Simulation summary

## rhombohedral PbSn4Se5 (#166)
BLYP results
energy of formation: -0.45 eV/atom

## cubic NbRuP (#216)
DFT (LDA) results
longitudinal speed of sound in a polycrystal: 6.449 km/s
transverse speed of sound in a polycrystal: 3.111 km/s
elastic Debye temperature: 415.1 K

## Cd2Hg2ZnS5 (R3m), -0.75% biaxial strain in the (0001) plane
DD-RSH-CAM results
theoretical band gap: 1.45 eV

## cubic HfMnAuRh (#216)
DFT-PBEsol results
net moment: 1.09 μB/atom

## hexagonal BaZnGe (#194)
DFT (LDA) results
volume: 25.9 Å³/atom
experiment: volume 27.68 Å³/atom (diffraction)

## rhombohedral LuHBr (#166)
vdW-DF-cx results
theoretical band gap: 0.00 eV

## SnGeSi4 (Imm2)
PET-OMat-S (machine-learned potential) results
energy of formation: 0.10 eV/atom

## trigonal Ag2HfP2 (#164)
DFT-PBEsol results
energy of formation: -0.41 eV/atom